With LDA, we obtain for rhombohedral Co3PtGeSi3 in R3 a DOS within ~0.2 eV of EF of 0.455 states/eV per atom. With OFR2, we obtain for rhombohedral ZnAlSbTe in R3m a computed direct gap Eg,dir of 1.382 eV. With HSE06, we obtain for monoclinic CaCdSn3O8 in Cm a computed direct gap Eg,dir of 3.744 eV. With PBEsol on HSE06 bands + spin-orbit coupling, we obtain for trigonal ScGa2AlN4 in P3m1 (ε_biax = -3% in the (0001) plane) a 300 K electron mobility averaged over x, y and z of 33.97 cm²/Vs, a mean μe in the strained plane at 300 K of 50.81 cm²/Vs, a mobility of electrons along the normal to the strained plane at T = 300 K of 0.288 cm²/Vs, an isotropically averaged hole mobility (T = 300 K) of 27.98 cm²/Vs, a 300 K average hole mobility in the plane of the applied strain of 41.94 cm²/Vs and a μp normal to the strained plane at 300 K of 0.047 cm²/Vs. Calculations on cubic Zn7Al in Fm-3m with r²SCAN-L yield a formation energy of 0.04 eV/atom. Calculations on hexagonal Ta4TiN5 in P-6m2 with r²SCAN+SOC yield a mean atomic volume of 10.6 Å^3/atom. With PET-OMat-S (machine-learned potential), we obtain for hexagonal TiPdGe in P-62m (under uniaxial strain of +1% in the [11-20] direction) a minimum optical phonon frequency ω_min at the Γ point (imaginary modes negative) of 64.72 1/cm. Calculations on tetragonal Mo2Co in I4/mcm with PBEsol (remark: without LO-TO splitting) yield a highest optical phonon frequency at Γ of 336 1/cm. With LDA, we obtain for trigonal SrMn2Bi2 in P-3m1 (remark: not the ground state; doubtful: it includes the strain energy of another functional's geometry) a formation energy of 0.33 eV/atom. With EAM (force field), we obtain for monoclinic Ta2Fe2MoNi in C2/m a compression modulus of 202 GPa. With r2SCAN, we obtain for hexagonal Co4PtNi in P6/mmm a formation energy of -0.05 eV/atom. Calculations on monoclinic Ba2CaMoO6 in C2/m with HSE06 yield a lattice parameter along the a axis of 10.24 Å, a lattice parameter b of 5.909 Å, a cell length c of 5.942 Å, a theoretical density of 5.737 g/cm^3, a mean nearest-neighbor separation of 2.114 Å and a β (conventional cell) of 125.3 degrees. With MACE-MPA-0 (machine-learned potential), we obtain for tetragonal TaMo8 in I4/mmm (under +0.75% shear between [001] and [100]) an elastic strain energy of 0.234 meV per atom and a shear stress of 0.628 GPa. Calculations on orthorhombic Ti2AgAu5 in Cmmm with PBEsol yield a transverse elastic wave velocity in the polycrystal of 1.699 km s⁻¹ and a θD from the mean sound velocity of 224.2 K. With r²SCAN-L, we obtain for monoclinic AgSi in P2_1/m a DOS within ~0.2 eV of EF of 0.244 states/eV per atom and a ⟨vF⟩ of 8.857 10⁵ m/s. With r2SCAN, we obtain for tetragonal InGa2P2As in I-4m2 (at p = 1.5 GPa) a lattice parameter along the a axis of 3.977 Å, a cell length c of 17.00 Å, a theoretical density of 4.834 g/cm^3, a mean nearest-neighbor separation of 2.408 Å, a shortest In nearest-neighbour distance of 2.517 Å and a maximum distance from In to its first-shell neighbors of 2.517 Å. With PBEsol, we obtain for SrY2Al9 in R-3m an intrinsic resistivity at 300 K of 29.7 μΩ cm. Calculations on orthorhombic iron(III) niobate (FeNbO4) in F222 with r²SCAN-L yield a magnetization M of 0.00 μB/atom. With PBEsol, we obtain for orthorhombic Mg3CdO4 in Cmmm a static k value of 14.1. Calculations on monoclinic PdGeS4 in C2/m with optB86b-vdW yield a computed direct gap Eg,dir of 0.974 eV. Calculations on cubic yttrium platinum antimonide (YPtSb) in F-43m with r2SCAN yield a mean atomic volume of 23.8 Å^3/atom. When it is measured, the volume is 23.05 Å³/atom (diffraction). With PBEsol, we obtain for hexagonal TaNi6Ga in P-6m2 a minimum optical phonon frequency ω_min at the Γ point (imaginary modes negative) of 105.0 1/cm, an ab-plane electron-phonon resistivity at 300 K of 52.55 μΩ cm, a phonon contribution to the c-axis resistivity at 300 K of 17.33 μΩ cm, an electron-phonon coupling constant λ of 0.183 and a mean free path le of conduction electrons at 300 K of 8.324 nm. With PBEsol, we obtain for thortveitite (Sc2Si2O7) in C2/m (+1.5% biaxial strain in the (100) plane) a static k value of 10.8. Calculations on monoclinic As4Se3SBr4 in Cm with rVV10 yield a compression modulus of 26 GPa. With PBEsol, we obtain for tetragonal FeCuZn6 in P4/mmm (remark: not the ground state; without LO-TO splitting) a highest optical phonon frequency at Γ of 232 1/cm. Calculations on monoclinic CsRbAg2BrCl3 in Cm with PBEsol yield a compression modulus of 18 GPa. Calculations on Pd2In in Fd-3m with PBEsol yield a DOS within ~0.2 eV of EF of 0.722 states/eV per atom, a Voigt–Reuss–Hill shear modulus of 21.55 GPa, a polycrystalline Young's modulus (Hill) of 61.41 GPa, a C11 of 152.0 GPa, a C12 of 128.9 GPa and a C44 of 32.64 GPa. Calculations on monoclinic gallium antimonate (GaSbO4) in P2_1/c with PBEsol yield an electron band mass of 0.22 m_0. With vdW-DF3-opt1, we obtain for monoclinic LiC2O2 in C2/m a mean atomic volume of 10.8 Å^3/atom. With EAM (force field), we obtain for hcp cobalt (under +3% shear between [1-100] and [0001]) a minimum optical phonon frequency ω_min at the Γ point (imaginary modes negative) of 130.1 1/cm. Calculations on monoclinic GaAl3P3Sb in Cm (under uniaxial strain of -1% in the [010] direction) with GFN1-xTB (tight binding) yield an elastic strain energy of 0.684 meV per atom and a uniaxial normal stress (compression negative) of -0.975 GPa. With SG4, we obtain for orthorhombic Li2MgCdBiSb in Pmm2 a mean atomic volume of 24.9 Å^3/atom.